Sr6Mg23 (Fm-3m): theory against experiment

Volume
- calculated, r2SCAN meta-GGA: 28.48 Å³/atom
- expt.: 28.60 Å³/atom (diffraction)